First-principles data

At the DFT-PBE level, InGaScAlSe<sub>6</sub> (space group R3, no. 146) (remark: doubtful: it includes the strain energy of another functional's geometry) shows a formation enthalpy of -0.80 eV per atom.
At the DFT-PBEsol level, HfZrNi6 (space group P-6m2) (-1.5% biaxial strain in the (10-10) plane) shows a volume of 12.3 A^3/atom.
At the DFT-PBE level, SiSn (space group I-4m2) (at 3 GPa) shows a DOS within ~0.2 eV of E<sub>F</sub> of 0.398 states/eV per atom and a mean magnitude of the group velocity on the Fermi surface of 12.47 10⁵ m/s.
At the revPBE level, PtCu3 (space group Pm-3m) shows a DOS within ~0.2 eV of E<sub>F</sub> of 0.454 states/eV per atom.
At the DFT-PBEsol level, a nanosheet of MoSe<sub>2</sub> (uniaxially strained in-plane by +2%, normal to a shortest lattice vector, remaining dimensions unchanged) shows an E(ε) − E(0) of 4.058 meV/atom and a uniaxial membrane stress (negative in compression) of 2.223 N/m.
According to DFT-PBE, chalcopyrite LiInSe2 (space group I-42d) has a D<sub>calc</sub> of 4.295 g/cm^3, a mean nearest-neighbour distance of 2.588 angstrom, an a of 6.044 angstrom, a cell length c of 11.84 angstrom and a mean Li-site bond distance (CN = 4) of 2.576 angstrom. Experimentally, it has a = 5.807, c = 11.81 Å (powder). Experimentally, LiInSe2 (orthorhombic, Pna21) has a density of 4.47 g/cm³.
At the SevenNet-0 (machine-learned potential) level, RbTiOSe (space group Pmm2, no. 25) (remark: doubtful: it relaxed to a cell whose proportions differ from the given one's by over 8%) shows a Hill-averaged shear modulus G<sub>H</sub> of 10.00 GPa, an isotropic Young's modulus in the Voigt–Reuss–Hill (VRH) scheme of 27.37 GPa, a VRH Poisson's ratio of 0.368, an aggregate compressional wave velocity V<sub>P</sub> of 3.613 km/s, a transverse elastic wave velocity in the polycrystal of 1.649 km/s and an elastic Debye temperature θ<sub>D</sub> of 187.3 K.
At the GFN1-xTB (tight binding) level, monoclinic Ga<sub>2</sub>O<sub>3</sub> (uniaxial [100] strain of +4.5%) shows a volume of 11.4 A^3/atom. As measured, unstrained Ga2O3 (C2/m) has a volume of 10.44 Å³/atom (273 K, diffraction).
According to DFT-PBE, ZnGeAs<sub>2</sub> (space group P-4m2, no. 115) has a D<sub>calc</sub> of 5.091 g/cm^3, a mean nearest-neighbour distance of 2.467 angstrom, an a of 4.044 angstrom, a cell length c of 5.743 angstrom and a d<sub>min</sub>(Zn–any atom) of 2.454 angstrom. When ZnGeAs2 (chalcopyrite, I-42d) is measured, the density is 5.32 g/cm³.
At the PET-OMat-S (machine-learned potential) level, AgCrSnS4 (space group P2/m) (remark: without LO-TO splitting) shows a maximum zone-center phonon frequency (no LO-TO splitting) of 321 cm-1.
According to DFT (LDA), PbSnBi2 (space group P-6m2) (remark: doubtful) has a DOS within ~0.2 eV of E<sub>F</sub> of 0.361 states/eV per atom.
According to DFT-PBEsol, ZrTaWC3 (space group P-3m1) (-2.4% uniaxial strain along [1-100]) has an average lateral strain of 0.644 %.
According to r2SCAN+D3(BJ), MgSiN<sub>2</sub> (space group P-6m2, no. 187) has a volume of 12.8 A^3/atom.
According to PET-OMat-S (machine-learned potential), AlN (under uniaxial strain of +1.6% in the [0001] direction, other dimensions fixed) (remark: without LO-TO splitting) has a maximum zone-center phonon frequency (no LO-TO splitting) of 691 cm-1. Experiment gives AlN (F-43m) a highest zone-centre phonon of 646 cm⁻¹ (film, infrared spectroscopic ellipsometry).
According to PBE+D3(BJ), TaNF (space group P3m1, no. 156) has a DOS within ~0.2 eV of E<sub>F</sub> of 0.831 states/eV per atom and a mean magnitude of the group velocity on the Fermi surface of 2.227 10⁵ m/s.
At the DFT-r2SCAN level, Bi<sub>4</sub>Ti<sub>3</sub>O<sub>12</sub> (space group I4/mmm, no. 139) (input structure in space group I4/mmm) (remark: doubtful: it includes the strain energy of another functional's geometry) shows a formation enthalpy of -2.27 eV per atom.